DFT results

When GaIn₂P₃ (I4̄m2) (on the lattice of In2GaAs3) is calculated with DFT (LDA) (remark: without LO-TO splitting), the ω_max(Γ) is 307 cm-1.
When CsZn2Al2 (I4/mmm) is calculated with PET-OMat-S (machine-learned potential) (remark: without LO-TO splitting), the ω_max(Γ) is 207 cm-1.
We ran GFN1-xTB (tight binding) on In2PAs (P-4m2) (+4.5% shear strain between [001] and [100]) (remark: without LO-TO splitting) and found that its ω_max(Γ) is 331 cm-1.
We ran EAM (force field) on MoSi2-type AlAu₂ (I4/mmm) (remark: without LO-TO splitting) and found that its ω_max(Γ) is 225 cm-1.
We ran EAM (force field) on L12 NiPt₃ (Pm3̄m) (remark: not the ground state; without LO-TO splitting) and found that its ω_max(Γ) is 200 cm-1.
We ran EAM (force field) on L10 CuAu (+2% biaxial strain in the (001) plane) (remark: without LO-TO splitting) and found that its ω_max(Γ) is 198 cm-1.
When ZnCa₂H₆ (I4/mmm) is calculated with PET-OMAD-S (machine-learned potential) (remark: without LO-TO splitting), the ω_max(Γ) is 1391 cm-1.
When ordered Mg₀.₅Cd₀.₅S (P4/mmm) is calculated with PET-MAD-S 1.6 (machine-learned potential) (remark: without LO-TO splitting), the ω_max(Γ) is 283 cm-1.
When aluminum antimonide (+3% uniaxial strain along [001]) is calculated with DFT-PBEsol (remark: without LO-TO splitting), the ω_max(Γ) is 309 cm-1. In the lab, unstrained AlSb (F-43m) shows a highest zone-centre phonon of 319 cm⁻¹ (infrared reststrahlen reflectivity).
We ran DFT-PBEsol on Bi2InGaO6 (P-6m2) (remark: without LO-TO splitting) and found that its ω_max(Γ) is 663 cm-1.
When half-Heusler HfPtGe (F-43m) is calculated with DFT-PBE (remark: without LO-TO splitting), the ω_max(Γ) is 176 cm-1.
When ordered CoGa₀.₅Al₀.₅ (P4/mmm) (-1% biaxial strain in the (110) plane) is calculated with DFT-PBE (remark: without LO-TO splitting), the ω_max(Γ) is 365 cm-1.
When zinc-blende Si₀.₅Ge₀.₅ (-0.5% biaxial strain in the (001) plane) is calculated with DFT-r2SCAN (remark: without LO-TO splitting), the ω_max(Γ) is 418 cm-1. As measured, Si0.5Ge0.5 (diamond-type random alloy, Fd-3m) has a highest zone-centre phonon of 490 cm⁻¹ (film, 300 K, Raman scattering).
When SnHgAl₂ (Cm) is calculated with MACE-MPA-0 (machine-learned potential) (remark: doubtful; without LO-TO splitting), the ω_max(Γ) is 261 cm-1.
We ran DFT-PBE on yttrium orthoaluminate (R32) (remark: without LO-TO splitting) and found that its ω_max(Γ) is 678 cm-1.
When ordered PbS₀.₂₅Se₀.₇₅ (Pmmm) is calculated with PET-OMAD-S (machine-learned potential) (remark: without LO-TO splitting), the ω_max(Γ) is 169 cm-1.
We ran PET-OMAD-S (machine-learned potential) on Ni₃Sb (P6₃/mmc) (+1% biaxial strain in the (0001) plane) (remark: without LO-TO splitting) and found that its ω_max(Γ) is 270 cm-1.
When ScGa2AlO6 (R3) is calculated with DFT-PBEsol (remark: without LO-TO splitting), the ω_max(Γ) is 673 cm-1.
When IrMoTi₂ (Fm3̄m) is calculated with DFT-PBEsol (remark: without LO-TO splitting), the ω_max(Γ) is 280 cm-1.
When WNb (Cmmm) is calculated with DFT-PBE (remark: without LO-TO splitting), the ω_max(Γ) is 226 cm-1.
When CuCdO₂ (R3m) is calculated with SevenNet-l3i5 (machine-learned potential) (remark: without LO-TO splitting), the ω_max(Γ) is 447 cm-1.
We ran DFT-PBE on Mg₂SrAs₂ (P3̄m1) (remark: without LO-TO splitting) and found that its ω_max(Γ) is 262 cm-1.
We ran DFT-PBE on LaBa₂SbO₆ (R3̄) (+2% biaxial strain in the (0001) plane) (remark: without LO-TO splitting) and found that its ω_max(Γ) is 647 cm-1.
We ran MACE-MPA-0 (machine-learned potential) on Cd₆S₂Se₃Te (P31m) (remark: without LO-TO splitting) and found that its ω_max(Γ) is 249 cm-1.
When rubidium iodide (Fm3̄m) (on the lattice of RbBr) is calculated with DFT-PBE (remark: without LO-TO splitting), the ω_max(Γ) is 100 cm-1. In the lab, RbI (Fm-3m) shows a highest zone-centre phonon of 76 cm⁻¹ (film, far-infrared transmission).
When GeSi3O8 (C2/m) is calculated with DFT-PBEsol (remark: without LO-TO splitting), the ω_max(Γ) is 898 cm-1.
When PtIrNbW (Pmm2) is calculated with MACE-MPA-0 (machine-learned potential) (remark: without LO-TO splitting), the ω_max(Γ) is 191 cm-1.
When mercuric bromide (P4₂/nmc) (-1% biaxial strain in the (001) plane) is calculated with PET-MAD-S 1.6+D3(BJ) (machine-learned potential) (remark: without LO-TO splitting), the ω_max(Γ) is 164 cm-1.
When MoSeTe (P6₃mc) is calculated with rev-vdW-DF2 (remark: without LO-TO splitting), the ω_max(Γ) is 315 cm-1.
When hexagonal molybdenum disilicide is calculated with PET-OMat-S+D3(BJ) (machine-learned potential) (remark: without LO-TO splitting), the ω_max(Γ) is 433 cm-1. Experimentally, MoSi2 (I4/mmm) has a highest zone-centre phonon of 440 cm⁻¹ (Raman scattering).
When ScCaSrGeO₆ (F4̄3m) is calculated with MACE-MPA-0 (machine-learned potential) (remark: without LO-TO splitting), the ω_max(Γ) is 742 cm-1.
We ran PET-OMat-S (machine-learned potential) on Pt₂FeCuF₁₂ (P1̄) (remark: without LO-TO splitting) and found that its ω_max(Γ) is 557 cm-1.